ordered In0.5Al0.5Sb (P-4m2, tetragonal) | PET-OMat-S+D3(BJ) (machine-learned potential) | atomic volume: 32 Å³ per atom
Ti4CdSnC2 (P-6m2) | DFT (LDA) | atomic volume: 14 Å³ per atom
Zr2AgC (P63/mmc, hexagonal) | DFT (LDA) | atomic volume: 16 Å³ per atom
rutile titanium dioxide, at 6 gigapascals | SCAN | atomic volume: 10 Å³ per atom; vs experimental value: TiO2 (P42/mnm) at ambient pressure: volume = 10.41 Å³/atom (diffraction)
Heusler Ni2MnSn (Fm-3m), +0.8% biaxial strain in the (111) plane | DFT (LDA) | atomic volume: 13 Å³ per atom; vs experimental value: unstrained Ni2MnSn (Fm-3m): volume = 13.91 Å³/atom (diffraction)
FeCo4 (I4/mmm, tetragonal), uniaxial [100] strain of -1% | MEAM (force field) | atomic volume: 11 Å³ per atom
Sr2ZrRuO6 (C2/m, monoclinic), uniaxial [100] strain of +1.5% | DFT (PBE) | atomic volume: 13 Å³ per atom
ZrGe2SiO8 (Pmmm, orthorhombic) | DFT (PBE) | atomic volume: 10 Å³ per atom
RhNi2Al6 (C2/m, monoclinic), at 15 gigapascals | MACE-MPA-0 (machine-learned potential) | atomic volume: 14 Å³ per atom
aluminum tantalate (Cmc21, orthorhombic), at 10 gigapascals | MACE-MPA-0 (machine-learned potential) | atomic volume: 11 Å³ per atom; vs experimental value: AlTaO4 (C2/m) at ambient pressure: volume = 11.73 Å³/atom (diffraction)
Cd2MgZnS2Se2 (Fmm2, orthorhombic), uniaxial [010] strain of -0.8% | DFT (PBE) | atomic volume: 25 Å³ per atom
CaCu5-type LaNi5 (P6/mmm) | DFT (LDA) (remark: doubtful) | atomic volume: 13 Å³ per atom; vs experimental value: volume = 14.42 Å³/atom (diffraction)
Ge2Si (I-4m2), +1% biaxial strain in the (110) plane | DFT (PBEsol) | atomic volume: 22 Å³ per atom
ZrTiTa2Si2 (Amm2), at 9 GPa | DFT (LDA) | atomic volume: 15 Å³ per atom
GaAl2P2N (Imm2, orthorhombic) | vdW-DF | atomic volume: 18 Å³ per atom
Sc2InGaN4 (Cmmm, orthorhombic) | r2SCAN+rVV10 | atomic volume: 11 Å³ per atom